L12 AlZr3 / DFT-LDA / average volume per atom: 19.7 A^3/atom; vs measured: volume = 21.18 Å³/atom (diffraction)
wurtzite zinc oxide [P6_3mc], +0.5% isotropic strain within the (0001) plane / PET-MAD-S 1.6 (machine-learned potential) / average volume per atom: 11.9 A^3/atom; vs measured: unstrained ZnO (P63mc): volume = 11.90 Å³/atom (298 K, diffraction)